Cs2ReF6 (P-3m1): theory against experiment

Lattice constant c
- calculated, r2SCAN: 4.94 Å
- calculated, PBEsol: 4.969 Å
- experiment: 4.99 Å (trigonal)

Lattice constant a
- calculated, PBEsol: 6.241 Å
- calculated, r2SCAN: 6.297 Å
- experiment: 6.268 Å (single crystal, 100 K, single-crystal X-ray diffraction)
- experiment: 6.32 Å (trigonal)